Computed values

tetragonal BaPd₂Sb₂ in #123 (biaxially strained by +2% in the (001) plane, cell otherwise fixed) was studied in DFT (PBEsol), where its density of states within about 0.2 eV of the Fermi level equals 0.378 states/eV per atom, its energy relative to the unstrained cell equals 9.010 meV/atom and its mean in-plane stress, positive in tension equals 2.893 GPa.
Within GW (G₀W₀@PBE), trigonal Ga₃P₂As in #156 (under 4 GPa pressure) is found to have a computed band gap of 1.8 eV.
Within DFT-LDA, orthorhombic Al₄PAs₃ in #38 is found to have a volume of 22 Å³ per atom.
trigonal WMoSe₃Te in #156 (-3.6% equibiaxial strain in (0001)) was studied in PBE+D3(BJ) (remark: doubtful), where its hole mass (harmonic mean over directions) equals 3.240 m_e.
Within DFT (PBE), tetragonal Ga₂AlPAs₂ in #119 (+2% equibiaxial strain in (001)) is found to have a lattice constant a of 4.085 Å, a lattice constant c of 16.67 Å, a density of 4.145 g/cm³, a mean distance to the nearest neighbour of 2.459 Å, a shortest distance from P to its first shell of neighbours of 2.433 Å and a longest distance from P to its first shell of neighbours of 2.433 Å.
Within r2SCAN meta-GGA, Rb2AgI3 in P-3m1 (remark: doubtful) is found to have a hole mass (harmonic mean over directions) of 2.031 m_e.
monoclinic CdHgBr₄ in #12 (with the lattice vectors of CdHgCl₄) was studied in RPBE (remark: doubtful), where its hole mass (harmonic mean over directions) equals 0.778 m_e.
Within Tersoff (force field), GeSi3 in P3m1 (at 2 GPa) (remark: without LO-TO splitting) is found to have a top optical phonon of 533 cm⁻¹. Experimentally, Si0.75Ge0.25 (diamond-type random alloy, Fd-3m) has a highest zone-centre phonon of 502 cm⁻¹ (film, 300 K, Raman scattering).
Within DFT (PBE), tetragonal Pb₂HfSnO₆ in #87 is found to have a hole mass (harmonic mean over directions) of 0.921 m_e.
Within DFT (PBE), orthorhombic PbCd₄Se₅ in #44 (-0.75% equibiaxial strain in (010)) is found to have a computed smallest direct gap of 1.421 eV.
Within HSEsol, a 2D form of Mo₂SSe₃ (in-plane uniaxial ε = -1%, ⊥ shortest lattice translation) (remark: doubtful) is found to have an electron affinity of 3.6 eV.
trigonal Cd₂ZnCl₆ in #164 was studied in PET-MAD-S 1.6+D3(BJ) (machine-learned potential), where its lowest optical phonon at the zone centre (negative if imaginary) equals 20.30 cm⁻¹.